Formula	Symmetry	Case	Method	Result	experimental value
Ca<sub>2</sub>NCl	R-3m, No. 166	-	HSE06@PBE	calculated direct gap E<sub>g</sub>,dir 3.687 eV	-
KLaTi2O6	Amm2	-	DFT (PBEsol)	unit-cell edge length a 7.799 Å; b lattice parameter 5.493 Å; lattice constant c 5.493 Å; crystallographic density D<sub>x</sub> 5.218 g/cm3; average nearest-neighbor distance 2.082 Å; shortest La nearest-neighbour distance 2.627 Å	-
demicheleite-(Cl) (BiSCl)	-	+4.5% uniaxial deformation along [001]	optB88-vdW	V/N 27.1 Å3/atom	unstrained BiSCl (Pnma): volume = 25.33 Å³/atom (diffraction)
V<sub>2</sub>STe<sub>2</sub>	P3m1, No. 156	-	DFT (PBE)	calculated energy band gap 0.00 eV	-
W4Mo3N7	P-6m2	P-6m2 order with 21% unlike pairs	DFT (r2SCAN)	unit-cell edge length a 2.862 Å; lattice constant c 20.18 Å; crystallographic density D<sub>x</sub> 13.01 g/cm3; average nearest-neighbor distance 2.171 Å	-
Cs<sub>6</sub>MnO<sub>4</sub>	P6<sub>3</sub>mc, No. 186	-	PBE+U	formation energy -1.32 eV/atom	-
Nb<sub>3</sub>W<sub>4</sub>Mo	Cmm2, No. 35	+2% biaxial strain parallel to (001), zero out-of-plane strain	PET-OMat-S (machine-learned potential)	strain energy 21.43 meV atom⁻¹; average in-plane stress (tensile positive) 9.695 GPa	-
VPtSi	F-43m, No. 216	-	DFT (PBE)	density of states N(E) averaged over approximately E<sub>F</sub> ± 0.2 eV 0.818 states/eV per atom; average Fermi velocity 1.597 10⁵ m/s; spin polarisation in the vicinity of the Fermi level 99.05 %; highest spin magnetic moment among all atomic sites 1.007 Bohr magnetons	-